Calculated properties

Formula & Space group & Functional & Remark & Bulk elastic modulus [GPa] & experimental value \\
\hline
ordered Sc0.6In0.4N & C2/m, No. 12 & PBE & - & 182 & - \\
Sb4Se3Te3 & C2/m & PBEsol & - & 34 & - \\
La3TeS2 & I4/mmm & r2SCAN & - & 71 & - \\
ordered Ta0.5Nb0.5 & Pm-3m, No. 221 & PBEsol & - & 194 & - \\
TiMo3N2 & Imm2 & PBEsol & - & 287 & - \\
GaAlO3 & R32, No. 155 & r2SCAN & - & 246 & - \\
tausonite (SrTiO3) & - & SevenNet-l3i5 (machine-learned potential) & - & 165 & bulk modulus = 174.1 GPa (adiabatic) \\
PtNiSi & P3m1, No. 156 & PET-OMat-S (machine-learned potential) & - & 165 & - \\
SiC3 & P-4m2, No. 115 & revPBE & - & 270 & - \\
Mg3Pr & Fm-3m, No. 225 & PBE & not the ground state & 39 & - \\
BAlAsSb & Cm, No. 8 & PET-OMat-S (machine-learned potential) & - & 70 & - \\
BaCa3Ti4O12 & Im-3m & rigid-ion Morse (force field) & - & 173 & - \\
TiPdSi2 & Pmc21, No. 26 & PET-OMat-S (machine-learned potential) & - & 138 & - \\
NiZnAl4 & I422, No. 97 & PBEsol & - & 109 & - \\
InGa3P2As2 & Pm & PBEsol & - & 72 & - \\
CdHfCl6 & R3, No. 146 & MACE-MPA-0+D3(BJ) (machine-learned potential) & - & 13 & - \\
YB2C2 & P4/mbm & PET-MAD-S 1.6 (machine-learned potential) & - & 178 & bulk modulus = 116 GPa (polycrystal) \\
In3GaSe4 & Pm & PET-OMat-S+D3(BJ) (machine-learned potential) & - & 28 & - \\
3R-MoS2 & - & PBE+D3(BJ) & - & 63 & bulk modulus = 49 GPa (3-layer polytype, powder, 300 K, synchrotron X-ray diffraction) \\
ordered P2Se0.5S2.5 & Cm, No. 8 & PBE+D3(BJ) & - & 29 & - \\
CuAlAsI & I212121, No. 24 & PBE & - & 37 & - \\
zinc-blende InSb & F-43m & optB88-vdW & - & 38 & bulk modulus = 47 GPa (zincblende) \\
AgAu & P4/mmm, No. 123 & r2SCAN & - & 129 & - \\
monteponite (CdO) & - & PBEsol & - & 146 & bulk modulus = 147 GPa (powder, high-pressure X-ray diffraction) \\
Mg3Sn & P63/mmc & PET-OMat-S (machine-learned potential) & - & 42 & - \\
Sc2Al3Ga & R-3m & PET-OMAD-S (machine-learned potential) & - & 83 & - \\
Ta2W3Mo & Cmm2 & PET-OMat-S (machine-learned potential) & - & 247 & - \\
In2Ga2SSe3 & Cm, No. 8 & PET-OMAD-S+D3(BJ) (machine-learned potential) & - & 37 & - \\
ordered FeTe1.75S0.25 & R3, No. 146 & PET-OMat-S (machine-learned potential) & - & 103 & - \\
MoGeSi & I4mm, No. 107 & PBE & - & 181 & - \\
ordered Al0.25Ga0.75P & P-43m, No. 215 & LDA & - & 92 & - \\
Ta2O5 & Pbam, No. 55 & PBE & - & 20 & - \\